Simulation summary

crystal  symmetry  case  observed  functional  remark  result
MgCdTe2  P-4m2  -2.4% axial strain in the [001] direction  -  PBE+D3(BJ)  -  computed smallest direct gap 1.587 eV
SnPtTe4  P-3m1  -  -  PBE  -  computed band gap 0.0 eV
ZrPCl  P3m1  +2.4% biaxial (0001) strain at constant perpendicular cell length  -  PBE  -  computed band gap 1.8 eV
Li2NiIn  F-43m  -  -  PBEsol  -  elastic constant C44 49.13 GPa; Poisson's ratio (Hill average) 0.301; longitudinal speed of sound in a polycrystal 4.369 km/s; transverse speed of sound in a polycrystal 2.332 km/s; elastic Debye temperature 319.2 K
MnFe2Pd4Ni5  Pmm2  -  -  PBEsol  -  density of states within about 0.4 eV of the Fermi level 0.868 states/eV per atom; spin polarisation near the Fermi level -40.72 %; largest spin moment on one atom 3.403 μB
ScAlO3  Imma  -  ScAlO3 (orthorhombic perovskite, Pnma): bulk modulus = 232 GPa (298 K)  rigid-ion Morse (force field)  -  bulk modulus 213 GPa
Pb2HfTiO6  Pmm2  -  -  PBEsol  -  volume 13 Å³/atom
hexagonal La2O3  -  -0.8% (0001) biaxial strain  unstrained La2O3 (P-3m1): highest zone-centre phonon = 408 cm⁻¹ (single crystal, Raman spectroscopy)  PET-OMat-S+D3(BJ) (machine-learned potential)  without LO-TO splitting  highest zone-center phonon frequency 441 cm-1
TiVO4  I-4m2  -1% (110) biaxial strain  -  SevenNet-l3i5 (machine-learned potential)  -  energy relative to the unstrained cell 1.156 meV/atom; mean in-plane stress, positive in tension -1.652 GPa
GaAlInB5N8  Pm  -0.75% biaxial strain in the (001) plane  -  PBEsol  -  longest distance from N to its first shell of neighbours 1.896 Å; strain normal to the (001) plane 0.821 %
Cd4SSeTe2  Pm  at 1.5 GPa  -  PBE  doubtful  hole mass (harmonic mean over directions) 0.451 m_e
MoNbTe4  P-6m2  -  -  TPSS  -  density of states within about 0.2 eV of the Fermi level 0.570 states/eV per atom
NiCu2  Fm-3m  -  -  PBEsol  -  volume 13 Å³/atom
CaSnMoO6  P312  -  -  PBE  -  computed band gap 2.0 eV
MoSeTe  P-6m2  -  -  LDA  without LO-TO splitting  highest zone-center phonon frequency 342 cm-1
MnCoSn2O6  R3  -3% biaxial strain in the (0001) plane  -  CHGNet 0.3.0 (machine-learned potential)  not the ground state  volume 12 Å³/atom